compound  space group  system  experiment  functional  volume per atom [Å^3/atom]
Pb2MnS3  C2/m  under biaxial strain of -0.8% in the (100) plane  -  MACE-MPA-0 (machine-learned potential)  23.4
RhCu2  P-3m1  -  -  PET-OMAD-S (machine-learned potential)  12.2
ScGaAl2N4  Pm  +2.25% uniaxial strain parallel to [010]  -  PET-MAD-S 1.6 (machine-learned potential)  11.7
TaW3  Pm-3n  under biaxial strain of -1% in the (110) plane  -  PET-OMAD-S (machine-learned potential)  16.3
face-centered cubic Au  -  -  volume 16.88 Å³/atom (293 K, diffraction)  CHGNet 0.3.0 (machine-learned potential)  18.1
Rb4Au7Sn2  R-3m  +1.5% uniaxial strain parallel to [0001]  unstrained Rb4Au7Sn2 (R-3m): volume 29.88 Å³/atom (diffraction)  GGA-PBEsol  29.8
MnFeNi2  Imm2  under biaxial strain of -1% in the (100) plane  -  GGA-PBEsol  10.5
L10 FeNi  P4/mmm  under biaxial strain of -1% in the (001) plane  unstrained FeNi (P4/mmm): volume 11.49 Å³/atom (diffraction)  AM05  10.6
ScPb2TaO6  Amm2  +3.6% biaxial strain in the (010) plane  -  SevenNet-l3i5 (machine-learned potential)  14.9
GeHfCSn  R3m  at 1 GPa  -  GGA-PBEsol  20.2
Au3Ag3Sn2  Pm  -  -  GGA-PBE  19.5
Sr2SnNbO6  P4/mmm  -  -  r²SCAN  13.4
PbSi3C4  P3m1  -  -  GGA-PBEsol  12.1
AgLaTiO4  I4mm  -  AgLaTiO4 (P4/nmm): volume 13.31 Å³/atom (diffraction)  SevenNet-l3i5 (machine-learned potential)  13.4
AuBiCl4  C2/m  -  -  PBE+D3(BJ)  28.7
AgAl5Se8  F-43m  -  -  GGA-PBE  22.5